When SnTaMoSe6 in P3m1 is calculated with r²SCAN, the density of states within about 0.2 eV of the Fermi level is 0.365 states/eV per atom.

We ran MACE-MPA-0 (machine-learned potential) on MgS₃Se₃Zn₅ in Pm and found that its lowest optical phonon at the zone centre (negative if imaginary) is 51.79 cm⁻¹.

When C₅HfTa₂W₂ in Imm2 (ε_[010] = +1.2%, uniaxial) is calculated with SevenNet-l3i5 (machine-learned potential), the energy relative to the unstrained cell is 2.365 meV/atom and the uniaxial stress, positive in tension is 5.538 GPa.

We ran PBEsol on Fe2SbTe in P-6m2 (+1.6% uniaxial strain along [0001]) and found that its density of states within about 0.2 eV of the Fermi level is 0.828 states/eV per atom, its mean Fermi velocity is 3.316 10⁵ m/s, its spin polarisation near the Fermi level is -21.84 %, its largest spin moment on one atom is 1.218 μB, its energy relative to the unstrained cell is 2.635 meV/atom and its uniaxial stress, positive in tension is 2.907 GPa.

When silica in Cc (ε_[100] = -4.5%, uniaxial) is calculated with non-SCC DFTB (tight binding) (remark: doubtful), the energy relative to the unstrained cell is 4.489 meV/atom and the uniaxial stress, positive in tension is -2.502 GPa.

When LuSH in P4/nmm is calculated with r2SCAN+rVV10, the elastic Debye temperature is 391.9 K.

When ScZnInO4 in R3m (+1.5% biaxial strain in the (11-20) plane) is calculated with r²SCAN, the volume is 12.9 Å³ per atom.

We ran PBE+D3(BJ) on ordered Al₀.₅Ga₀.₅N in P-6m2 and found that its density is 3.429 g/cm³, its mean distance to the nearest neighbour is 1.824 Å, its lattice constant a is 3.160 Å and its mean distance from the Ga site to its 3 nearest neighbours is 1.824 Å.

When Ag6InSn in P4/mmm (+3% biaxial strain in the (001) plane) is calculated with WC, the density of states within about 0.2 eV of the Fermi level is 0.300 states/eV per atom.

When CuI₄Na₃ in R-3m is calculated with PBEsol (remark: doubtful: it includes the strain energy of another functional's geometry), the formation energy is -1.04 eV per atom.

We ran PBEsol on CSi₇ in P3m1 and found that its volume is 17.5 Å³ per atom.

We ran PBE+D3(BJ) on PtTe in R-3m (+1% biaxial strain in the (0001) plane) and found that its lattice constant a is 4.002 Å, its lattice constant c is 19.33 Å, its density is 11.99 g/cm³, its mean distance to the nearest neighbour is 2.610 Å, its shortest distance from Te to its first shell of neighbours is 2.610 Å and its longest distance from Te to its first shell of neighbours is 2.610 Å. In experiments on unstrained PtTe (R-3m), a = 3.953, c = 19.794 Å (single crystal, 200 K, single-crystal X-ray diffraction).

When La₃LuO₆ in Cm is calculated with PBE (remark: doubtful), the electron effective mass is 1.61 electron masses.

When L12-ordered NiPt₃ is calculated with r²SCAN (remark: not the ground state), the density of states within about 0.2 eV of the Fermi level is 1.337 states/eV per atom, the spin polarisation near the Fermi level is -46.14 % and the largest spin moment on one atom is 1.008 μB.

We ran PET-OMat-S (machine-learned potential) on Co9Cu5 in P3m1 (-0.8% biaxial strain in the (0001) plane) and found that its volume is 11.1 Å³ per atom.

When Nb2WMoSe8 in Pmm2 (-2.25% uniaxial strain along [001], other dimensions held) is calculated with PBE+D3(BJ), the theoretical band gap is 0.00 eV.